Calculated properties

[HSEsol] cubic Hf3 O32 Sr24 Tc1 in Pm-3m: calculated band gap = 3.5 eV
[r2SCANh] triclinic Ag4 Be1 Ga3 O32 S8 in P1: calculated band gap = 0.3 eV
[r²SCAN] orthorhombic As1 La1 S1 in Pnma (remark: without spin-orbit coupling): calculated band gap = 0.0 eV
[r²SCAN] triclinic Mo1 O4 Sc1 in P-1: calculated band gap = 1.0 eV
[r²SCAN] trigonal Ba1 N8 Sr1 V4 in P-31m: calculated band gap = 1.6 eV
[HSE] rhombohedral I6 Na2 Zr1 in R-3: calculated band gap = 2.6 eV
[r²SCAN] orthorhombic Na2 O2 Pd1 in Immm: calculated band gap = 1.6 eV
[HSE] tetragonal As1 O1 Pr1 Zn1 in P4/nmm (remark: 4f levels left out): calculated band gap = 1.5 eV [measured: band gap 1.9 eV (optical)]
[G0W0 with spin-orbit coupling] hexagonal Ag1 La3 Se7 Si1 in P6_3: calculated band gap = 2.5 eV
[HSE06+D3] orthorhombic Bi1 F3 O4 S1 in P2_12_12_1: calculated band gap = 2.7 eV
[r²SCAN] monoclinic germanium phosphide: calculated band gap = 1.1 eV [measured: band gap 0.9 eV]
[HSE06+D3] rhombohedral Bi1 Dy1 Se3 in R3m (remark: 4f levels left out): calculated band gap = 1.4 eV
[revTPSS] θ-CuAl2 in I4/mcm: calculated band gap = 0.0 eV [measured: band gap 0 eV (Al2Cu type, a metal, no gap)]
[HSE] monoclinic NaH8BC4O4 in C2/c: calculated band gap = 6.2 eV
[HSE] monoclinic aluminum tantalate in P2/c: calculated band gap = 5.3 eV
[r²SCAN] hexagonal Cu1 Ge1 Y1 in P6_3/mmc: calculated band gap = 0.0 eV
[HSE06+D3] monoclinic Ag2 Hg1 Se2 Si1 Te2 in C2: calculated band gap = 1.1 eV
[r2SCAN0] BaHf7AsO16 in P1: calculated band gap = 3.4 eV
[r²SCAN] rhombohedral Pb2 Rh3 S2 in R-3m: calculated band gap = 0.0 eV
[HSE] triclinic ordered Zr0.875Ti0.125O2 in P1: calculated band gap = 4.8 eV
[DD-RSH-CAM with spin-orbit coupling] ScInS3 in I41/amd: calculated band gap = 2.9 eV
[r²SCAN] anti-Th3P4-type La4Sb3: calculated band gap = 0.0 eV [measured: band gap 0 eV (anti-Th3P4 type, a metal, no gap)]
[HSE] ThP2S6 in P42/m: calculated band gap = 3.5 eV
[r²SCAN] orthorhombic Ca4 Cr1 N4 in Pnma: calculated band gap = 1.4 eV
[DD-r2SCANH with spin-orbit coupling] BaSe2S in P21: calculated band gap = 2.3 eV
[r²SCAN] hexagonal Ga1 Ge5 Mn6 Sc1 in P-6m2: calculated band gap = 0.0 eV
[HSE] triclinic Ho1 La8 O24 Sc7 in P-1, no spin (remark: 4f levels left out): calculated band gap = 5.9 eV
[DD-r2SCANH with spin-orbit coupling] monoclinic barium hexathiohypodiphosphate in P2_1/c: calculated band gap = 5.0 eV [measured: band gap 4.3 eV (powder, 295 K, UV-vis diffuse reflectance)]
[HSE] orthorhombic Ag1 O8 Ta3 in Ibam: calculated band gap = 3.8 eV
[HSE] alpha-silver aluminate: calculated band gap = 2.8 eV [measured: band gap 3.2 eV (3-layer polytype, powder, diffuse reflectance)]
[HSE] triclinic Cu8 Ga7 Ir1 O16 in P1: calculated band gap = 0.7 eV
[HSE] Sn3GeO8 in Immm: calculated band gap = 2.8 eV